DFT results

stannite InZn<sub>2</sub>CuS<sub>4</sub> / AMSET (on HSE06's bands) / photodiode electron mobility μ<sub>n</sub> 346.9 cm²/Vs / hole mobility in the photodiode 40.9 cm²/Vs
monoclinic CdSbS<sub>2</sub>Br (C2/m) / HSE06+D3 / magnetic moment 0.00 μ_B/atom
hexagonal CrBa<sub>3</sub>S<sub>5</sub> (P6<sub>3</sub>/mcm) / DFT (r2SCAN) / width of the transparency window above the lowest plasmon 0.07 eV / hyperbolic bandwidth 1.26 eV / CIELAB chroma C*<sub>ab</sub> 4 / lightness index L* 52 / redness (a*) -4 / b* -2
orthorhombic AlHf<sub>2</sub>Si (Amm2) / the Boltzmann equation for a metal (r2SCAN, scaled by Ziman's formula, with PBEsol's spin-orbit correction) / r2SCAN Ziman electron-phonon resistivity at 77 K, SOC-corrected where applicable 3.18 micro-ohm cm
orthorhombic AlGa<sub>2</sub>N<sub>3</sub> (100) surface (Cmc2<sub>1</sub>) / DFT (r2SCAN) / ionisation energy 6.15 eV
rhombohedral CdMgPo<sub>2</sub> (R3m) / r2SCAN+rVV10 / κ<sub>L</sub> along a at 300 K (BTE, r2SCAN) 2.70 W/m-K / lattice contribution to the thermal conductivity along b at 300 K (Boltzmann transport, r2SCAN meta-GGA) 2.70 W/m-K / c-axis lattice thermal conductivity at 300 K from the Boltzmann transport equation with r2SCAN 2.67 W/m-K / Λ<sub>50</sub> at 300 K (phonon BTE, r2SCAN) 88.2 nm / directionally averaged lattice thermal conductivity κ<sub>l</sub> at 300 K for a monoisotopic composition (Peierls–Boltzmann equation, r2SCAN) 2.70 W/m-K / fractional four-phonon contribution to the inverse lifetime of heat-carrying phonons at 300 K from Boltzmann transport theory at the r2SCAN level 41.0 %
tetragonal Ba<sub>5</sub>SbI<sub>4</sub> (I4/m) / DFT (r2SCAN) / ρ<sub>calc</sub> 5.04 g/cm^3 / formation energy ΔE<sub>cp</sub> relative to the most competing phases 11 meV/atom / cohesive energy per atom 3.39 eV per atom / density of states at the Fermi energy 0.55 per eV per atom
rhombohedral Zn<sub>2</sub>SrLi<sub>2</sub>Si<sub>2</sub> (0001) surface (R-3m) / DFT-PBEsol / work function φ 2.87 eV
KSc3Se4 (P63/mmc) / DFT (r2SCAN) / formation energy per atom -1.84 eV per atom
rhombohedral Tl<sub>3</sub>AsS<sub>3</sub> (11-20) surface (R3m) / r2SCAN+rVV10 / specific surface energy 0.39 J/m^2
monoclinic Ca<sub>2</sub>AsTe (C2/m) / DFT (r2SCAN) / ρ<sub>calc</sub> 3.87 g/cm^3 / cohesive energy per atom 3.76 eV per atom
InSiS3 (P-31m) / DD-r2SCANH with spin-orbit coupling / calculated band-gap energy 2.69 eV
monoclinic Gd<sub>2</sub>GeO<sub>5</sub> (P2<sub>1</sub>/c) / DFT (r2SCAN) / Λ<sub>50</sub> at 300 K (phonon BTE, r2SCAN) 15.4 nm / fractional four-phonon contribution to the inverse lifetime of heat-carrying phonons at 300 K from Boltzmann transport theory at the r2SCAN level 11.0 %
rhombohedral Bi<sub>2</sub>GeSe<sub>4</sub> (R3m), carriers: holes, per-atom: 0.05 / DFT-PBEsol / superconducting transition temperature at a doping of 0.05 holes per atom 1.4 K / anisotropic T<sub>c</sub> at a doping of 0.05 holes per atom 1.4 K / electron-phonon coupling strength at a hole concentration of 0.05 per atom 0.54 / logarithmically averaged phonon frequency ω<sub>ln</sub> for hole doping of 0.05 per atom 8.2 meV
tetragonal Zn<sub>2</sub>Cu<sub>5</sub>Ge (116) surface (I4/mmm) / DFT (r2SCAN) / work function φ 4.59 eV
Ca3Al2O6 (R3) / PBE0 / cell volume per atom 13.8 A^3/atom; vs expt.: Ca3Al2O6 (Pm-3m): volume 13.43 Å³/atom (diffraction)
monoclinic strontium metaniobate / DFT (r2SCAN) / shear modulus 62 GPa / elastic modulus (E) 159 GPa
monoclinic TaCuO<sub>3</sub> (C2/m) / DFT (r2SCAN) / shear modulus 32 GPa / elastic modulus (E) 81 GPa
cubic MnCa<sub>6</sub>O<sub>8</sub> (Fm-3m) / DFT (r2SCAN) / compression modulus 117 GPa
MgV4O10 (Amm2) / r2SCAN+U, with HSE06's ε∞ / static dielectric constant ε<sub>0</sub> 10.7
Sc2ZrN3 (Immm) / DFT (r2SCAN) / r.m.s. velocity on the Fermi surface 8.31 10⁵ m/s / intraband plasma frequency for a-axis polarisation 5.21 eV / plasma frequency ω<sub>p</sub> along b 5.73 eV / c-axis plasma frequency 5.43 eV
monoclinic Fe<sub>3</sub>Mn<sub>2</sub> (C2/c) / DFT (r2SCAN) / largest local moment 3.61 μB / magnetisation μ<sub>0M</sub> 2.78 T / abs(P(E<sub>F</sub>)) 47 % / energy of the lowest non-ferromagnetic order relative to the ferromagnetic state 44 meV per magnetic atom
tetragonal HgAg<sub>2</sub>O<sub>2</sub> (P4<sub>3</sub>2<sub>1</sub>2) / HSEsol / cell volume per atom 15.9 A^3/atom; vs expt.: volume 16.05 Å³/atom (diffraction)
monoclinic HfSe<sub>3</sub> (hafnium triselenide) (P2<sub>1</sub>/m) / rev-vdW-DF2 / formation energy per atom -1.03 eV per atom